orthorhombic perovskite ScAlO3 by GGA-PBEsol => bulk modulus 219 GPa [lab value: bulk modulus = 218 GPa (GdFeO3-type perovskite, isothermal, from high-pressure compression)]
CeCu2Si2 (I4/mmm) by AM05 => bulk modulus 129 GPa [lab value: bulk modulus = 110 GPa]
NiO (#225) by PET-OMat, Reuss's bound at 300 K, on a structure that the potential relaxed and DFT didn't => bulk modulus 177 GPa [lab value: bulk modulus = 199 GPa (halite, static compression)]
Ti2AlN (#194) by optB86b-vdW => bulk modulus 161 GPa [lab value: bulk modulus = 169 GPa (powder, synchrotron X-ray diffraction in a diamond anvil cell to about 50 GPa)]